Simulation summary

Calculations on TiSe2 [Pa-3] with r²SCAN+rVV10 yield a calculated energy gap of 0.0 eV. In the lab, TiSe2 (1T, normal state (1x1x1), P-3m1) shows a band gap of 0.08 eV (300 K, ARPES).
Calculations on Co2AlSi2 [P-3m1] (-3% biaxial strain in the (0001) plane) with AM05 yield a calculated energy gap of 0.0 eV.
With r²SCAN+rVV10, we obtain for HfTi3MoS10 [P3m1] a calculated energy gap of 0.0 eV.
Calculations on NaMoGa2F6 [Fm-3m] with MS1 yield a calculated energy gap of 1.2 eV.
Calculations on BaAuSn3 [I4mm] (-3% biaxial strain in the (001) plane, other dimensions held) with DFT-r2SCAN yield a calculated energy gap of 0.0 eV.
Calculations on Sc2SSe2 [Immm] with SCAN yield a calculated energy gap of 0.8 eV.
Calculations on Ni3Cu2Ga [Cmmm] (+1% uniaxial strain along [001]) with DFT (LDA) yield a calculated energy gap of 0.0 eV.
With r²SCAN-L, we obtain for Y5Nb2O12 [C2/m] (+2% biaxial strain in the (001) plane) a calculated energy gap of 0.0 eV.
Calculations on PbS [Cmcm] (at 4 GPa) with rev-vdW-DF2 yield a calculated energy gap of 0.9 eV. In experiments on PbS (phase not stated) at ambient pressure, the band gap is 0.41 eV (direct, bulk).
Calculations on Ba3SrZn3Cl14 [P31m] with DFT-PBEsol yield a calculated energy gap of 3.8 eV.
With HSE06+D3, we obtain for C5H14ClN3 [P21/c] a calculated energy gap of 5.9 eV.
With DFT-r2SCAN, we obtain for Mg2CdZnO4 [P3m1] (+2.4% biaxial strain in the (0001) plane) a calculated energy gap of 1.3 eV.
Calculations on FeSnAl [I4mm] with PBEsol+SOC yield a calculated energy gap of 0.0 eV.
With DFT-HSE06, we obtain for TaMn2In [P4/mmm] a calculated energy gap of 0.0 eV.
Calculations on ZrPtSi [Pnma] (+2% uniaxial strain along [001]) with DFT-HSE06 yield a calculated energy gap of 0.0 eV.
Calculations on HfGeN2O [I4mm] with B3PW91 yield a calculated energy gap of 1.4 eV.
Calculations on CdZn4Se4Te [R3m] with DFT-HSE06 yield a calculated energy gap of 0.7 eV.
Calculations on BiAlBr6 [R-3] with DFT-r2SCAN yield a calculated energy gap of 2.8 eV.
Calculations on NiCo2Pd [P3m1] with DFT-HSE06 yield a calculated energy gap of 0.0 eV.
With HSEsol, we obtain for MoCr3Al2C2 [P3m1] (+0.5% biaxial strain in the (10-10) plane) a calculated energy gap of 0.0 eV.
With DFT-PBEsol, we obtain for Rb2Pb2AsP [R3m] a calculated energy gap of 0.5 eV.
Calculations on TiNi2Si6 [Immm] (+2% biaxial strain in the (010) plane, other dimensions held) with DFT-PBEsol yield a calculated energy gap of 0.0 eV.
With DFT-PBEsol, we obtain for Al2SbBi [P-4m2] a calculated energy gap of 0.5 eV.
With v2-sregTM, we obtain for Al5NAs3Sb [Cm] a calculated energy gap of 0.0 eV.
Calculations on Al6N5As [R3] (-0.5% biaxial strain in the (0001) plane) with DFT-HSE06 yield a calculated energy gap of 3.3 eV.
Calculations on face-centered cubic Ar (at 2 GPa) with HSE06+D3 yield a calculated energy gap of 10.6 eV. Experiment gives Ar (Fm-3m) at ambient pressure a band gap of 14.2 eV (exciton series limit in absorption and reflection).
Calculations on SnGe2C4Si [Ama2] with DFT-HSE06 yield a calculated energy gap of 2.1 eV.
Calculations on ZrIr6Al [P4/mmm] (+2% uniaxial strain along [001]) with DFT-HSE06 yield a calculated energy gap of 0.0 eV.
Calculations on Ti2Nb2MoNi [P4mm] (+1.5% biaxial strain in the (110) plane) with DFT-HSE06 yield a calculated energy gap of 0.0 eV.
Calculations on InTe [Fm-3m] (+1% uniaxial strain along [110]) with DFT-PBEsol yield a calculated energy gap of 0.0 eV. As measured, unstrained InTe (I4/mcm) has a band gap of 0.22 eV (polycrystal, optical absorption).
Calculations on FeAu2In [Pmmm] (+3% uniaxial strain along [100]) with HSE03 yield a calculated energy gap of 0.0 eV.
With TASK, we obtain for TeSe3O [P1] (-1.5% biaxial strain in the (001) plane) a calculated energy gap of 1.5 eV.